Calculated properties

Compound, Symmetry, Case, Functional, Remark, Result, expt.
HgGaS2, P-6m2, -, HSE06, -, calculated band gap 0.48 eV, -
SnMo2ReS8, P-6m2, -, PBE+D3(BJ), -, density of states within about 0.4 eV of the Fermi level 0.266 states/eV per atom; spin polarisation near the Fermi level 11.44 %; largest spin moment on one atom 0.377 μB, -
Ta7Fe6, R-3m, -, PBEsol, -, energy of formation -0.21 eV per atom, -
MnGaTe2I, P2/m, -, HSE06, -, largest spin moment on one atom 4.501 μB, -
trigonal Ge2Sb2Te5, -, -0.5% uniaxial strain along [1-100], rev-vdW-DF2, -, mean transverse strain 0.158 %, -
NbMo3S7Se, Pm, -, r2SCAN+rVV10, -, density of states within about 0.4 eV of the Fermi level 0.272 states/eV per atom, -
6H-SiC, -, started as P63mc, non-SCC DFTB (tight binding), -, energy relative to the zinc blende structure 5.36 meV/atom, -
LaY3O6, Cm, +1.6% uniaxial strain along [001], PBEsol, -, lattice constant a 13.24 Å; lattice constant b 3.634 Å; lattice constant c 6.599 Å; density 5.959 g/cm³; mean distance to the nearest neighbour 2.258 Å; shortest distance from La to its first shell of neighbours 2.321 Å, -
ordered In0.5Ga0.5As0.5Sb0.5, Pmm2, -, PET-MAD-S 1.6 (machine-learned potential), without LO-TO splitting, top optical phonon 226 cm⁻¹, -
BN, Fmm2, -, LDA, -, volume 8.6 Å³ per atom, BN (F-43m): volume = 5.91 Å³/atom (diffraction)
Cs2TlVO4, P2_1/m, -, PBE+U, -, volume 24.2 Å³ per atom, -
CoCu3Al3, Imm2, +1.5% biaxial strain in the (100) plane, PBEsol, doubtful, "mean in-plane stress, positive in tension 3.356 GPa", -
Cs2SBrF6, Fm-3m, -, optB88-vdW, -, density of states within about 0.2 eV of the Fermi level 0.379 states/eV per atom, -
Hf3SnO8, Immm, on the lattice of Hf3TiO8, PBEsol, -, calculated smallest direct gap 2.911 eV, -
ordered Cd0.75Zn0.25S0.5Se0.5, R3m, +1.5% biaxial strain in the (11-20) plane, PBEsol, -, calculated band gap 0.39 eV, -
SnZnO2, Pmma, -, rev-vdW-DF2, -, volume 18.1 Å³ per atom, -